Simulation summary

According to hybrid DFT (HSE06), TiO2 (P4_2/nmc) (at 4 GPa) has a computed minimum direct energy gap of 4.027 eV. Experimentally, TiO2 (anatase, I41/amd) at ambient pressure has a smallest direct gap of 3.5 eV. According to DFT-PBE, NiCoIn (P63/mmc) (at 12 GPa) has a density of states within about 0.2 eV of the Fermi energy of 1.089 states/eV per atom and a spin polarization around the Fermi energy of -33.43 %. At the PBEsol+SOC level, δ′-NbN (P63/mmc) (+1% biaxial strain in the (0001) plane) shows a density of states within about 0.2 eV of the Fermi energy of 0.221 states/eV per atom and an average Fermi velocity of 4.507 10⁵ m/s. At the DFT (r2SCAN) level, In7AlN8 (Pm) (+0.5% biaxial strain in the (001) plane) shows a unit cell dimension a of 6.089 Å, a b lattice parameter of 3.503 Å, a lattice parameter c of 11.26 Å, a density of 6.519 g/cm3, a mean nearest-neighbor separation of 2.092 Å and a smallest first-neighbour distance of indium of 2.135 Å. According to PBE+D3(BJ), Al4AsSb3 (I-42m) (+1.2% biaxial strain in the (001) plane) has a m_e* of 0.17 m₀. At the DFT (LDA) level, rutile SnO2 shows a cell volume per atom of 12 Å³ per atom. Measurements on it find a volume of 11.91 Å³/atom (diffraction). According to rev-vdW-DF2, Ge2SbAsTe5 (P3m1) (+0.5% biaxial strain in the (0001) plane) has an E(ε) − E(0) of 0.359 meV atom⁻¹ and a ⟨σ_∥⟩ (tension positive) of 0.411 GPa. According to DFT-PBE, CeB6 (Pm-3m) (remark: without LO-TO splitting) has a top zone-centre optical mode of 1298 cm^-1. Measurements on it find a highest zone-centre phonon of 1271 cm⁻¹ (single crystal, 300 K, Raman scattering). According to RPBE, SnZrO3 (Pm-3m) (started as Pmmm) has a cell volume per atom of 15 Å³ per atom. According to DFT (r2SCAN), half-Heusler HfNiSi (remark: without LO-TO splitting) has a top zone-centre optical mode of 308 cm^-1. At the DFT-PBEsol level, B2 SmCd shows a computed band gap of 0.0 eV. At the rev-vdW-DF2 level, SbBP2 (P3m1) (at 4.5 GPa) shows a unit cell dimension a of 3.317 Å, a lattice parameter c of 22.44 Å, a density of 4.532 g/cm3, a mean nearest-neighbor separation of 2.196 Å, a smallest first-neighbour distance of phosphorus of 1.915 Å and a distance from phosphorus to the furthest atom in its first coordination sphere of 2.573 Å.